tetragonal In3 Sb2 Sn3 (space group #115) by r²SCAN => E_f -0.10 eV per atom
cubic O7 Ti1 V2 (space group #205) by r2SCAN+U (remark: without LO-TO splitting) => top zone-centre optical mode 1051 cm-1
(102)-oriented tetragonal Ge1 Li2 P4 Zn3 surface (space group #111) by r²SCAN => γ_surf 0.85 J/m²
hexagonal B6 Sc1 Ti2 (space group #191), spin-orbit: if heavy by r²SCAN => r2SCAN resistivity of a square wire of width 8 nm at 300 K, including any spin-orbit correction 22.6 micro-ohm cm
trigonal Cd1 Cs1 In1 Sb2 (space group #156) by r2SCAN+rVV10 => E_f -0.40 eV per atom
orthorhombic Al2 Gd1 O6 Y1 (space group #31) by r²SCAN => average volume per atom 10.3 A^3/atom
tetragonal Ga1 Li1 N2 Zn1 (space group #115) by HSE => average volume per atom 10.3 A^3/atom
(NO)(PF6) (space group P-1), (01-1) surface by r2SCAN+rVV10 => γ_surf 0.17 J/m²
cubic B1 Ir1 (space group #216) by HSE06+D3 => static ε_r 46.6
AuAlTe2 (space group I-42d) by r²SCAN => average volume per atom 29.9 A^3/atom
triclinic Bi1 O16 Sb7 Zn4 (space group #1) by Meep, on r2SCAN+rVV10 with the gap of HSE06 => extinction ratio of the wire grid at 193 nm 40.7 dB, WGP transmission T (λ = 193 nm) 29 %
HgZnSe2 (space group I-42d) by HSE06+D3 => magnetization M 0.00 Bohr magnetons per atom
orthorhombic Au1 S1 Tl1 (space group #51) by r²SCAN => shear modulus of elasticity 5 GPa, Young modulus 14 GPa
monoclinic Cu2 Hf1 Zr1 (space group #8) by r²SCAN => magnetization M 0.00 Bohr magnetons per atom
trigonal Ag2 Li4 Te3 (space group #164) by r2SCAN+D4 => E_f -0.80 eV per atom
orthorhombic C2 Hg1 In3 (space group #51) by r²SCAN => average volume per atom 21.7 A^3/atom
HfOS (space group P4/nmm), wavelength: 355, thickness: 2000, diameter: 80, bias: 5, gap: HSE06, bands: semilocal by a photodiode's simulation (drift-diffusion, with HSE06's gap and AMSET on r2SCAN's bands) => photodetector bandwidth 5.24 GHz, photodiode quantum efficiency (QE) at 355 nm 100 %, bandwidth-efficiency product 5.24 GHz, saturation current density J_sat 647.8 A/cm²
rhombohedral BiI3 (space group R-3), (0001) surface by r2SCAN+rVV10 => valence band maximum below the vacuum level 6.67 eV [observed: BiI3 (R-3): ionisation energy = 6 eV (film, ultraviolet photoelectron spectroscopy)]
tetragonal Ba1 Cu2 O4 (space group #128), temperature: 300 by r2SCAN+U => largest eigenvalue of κ_lat (r2SCAN+U, phonon BTE, T = 300 K) 27.49 W m⁻¹ K⁻¹, average lattice thermal conductivity of the isotopically pure crystal at 300 K (BTE, r2SCAN+U) 11.61 W m⁻¹ K⁻¹, r2SCAN+U BTE 4ph share of heat-carrying phonon scattering at T = 300 K 14.6 %, Λ_50 (r2SCAN+U phonon BTE, 300 K) 19.5 nm, a-axis lattice thermal conductivity κ_lat at 300 K (r2SCAN+U, phonon BTE) 3.22 W m⁻¹ K⁻¹, b-axis lattice thermal conductivity κ_l at T = 300 K from Boltzmann transport theory at the r²SCAN+U level 3.22 W m⁻¹ K⁻¹
Ti2B2C (space group R-3m) by r²SCAN => shear modulus of elasticity 236 GPa, Young modulus 542 GPa
orthorhombic Br1 I5 Nb2 (space group #59), gap: HSE06, wavelength: 589, thickness: 30 by r2SCAN+rVV10 with independent particles and HSE06's gap => polarization anisotropy of the absorption onset 0.21 eV, absorption coefficient at 589 nm 6.21 per μm, photovoltaic efficiency limit for an absorber thickness of 30 nm 13.0 %, independent-particle electronic dielectric constant 7.47
(011)-oriented orthorhombic Ga1 N4 P1 Si1 surface (space group #24) by r²SCAN => γ_surf 2.22 J/m²
NaLi2Bi (space group Fm-3m), temperature: 300, bands: hse06, carriers: electrons, doping: 19 by strained cells' stresses (r2SCAN+rVV10) => AMSET input longitudinal modulus 59 GPa
trigonal Au1 Bi2 In1 Pt3 Te1 (space group #156) by GGA-PBEsol => incompressibility 115 GPa
HgZnTe2 (space group Pna21) by r²SCAN => lattice thermal conductivity along the a axis at 300 K from the Boltzmann transport equation with r2SCAN 0.77 W m⁻¹ K⁻¹, lattice thermal conductivity along the b axis at 300 K (BTE, r2SCAN) 0.89 W m⁻¹ K⁻¹, κ_L along c at 300 K (r2SCAN-BTE) 1.02 W m⁻¹ K⁻¹, Λ_50 at 300 K (phonon BTE, r2SCAN) 53.7 nm, mean κ_lat at 300 K with no phonon–isotope scattering (r2SCAN phonon BTE) 0.90 W m⁻¹ K⁻¹, four-phonon contribution to the total scattering rate of heat-carrying phonons at 300 K (BTE, r2SCAN) 24.5 %
johachidolite CaAlB3O7 by r²SCAN => static ε_r 11.1
AgGa2AsS2 (space group Cmc21) by r²SCAN => average volume per atom 22.0 A^3/atom
hexagonal As3 Ge1 Na1 Si2 (space group #173) by r²SCAN => static ε_r 20.0
trigonal Al1 F6 In1 (space group #149) by r²SCAN => magnetization M 0.00 Bohr magnetons per atom
cubic As1 Ni1 Sc1 (space group #216) by r2SCAN with the gap of HSE06, with independent particles => extinction coefficient k of the film at 365 nm 2.18, thin-film refractive index (n) at λ = 365 nm 3.53
trigonal Be5 Co1 Ni3 (space group #156) by r²SCAN => density 6.02 g cm⁻³, decomposition energy ΔE_d (compound minus competing phases) 50 meV per atom, atomisation energy per atom 4.53 eV per atom, density of states at the Fermi level 0.32 per eV per atom
K3CoO4 (space group P213), no spin by r2SCAN+U => calculated E_g (direct) 1.69 eV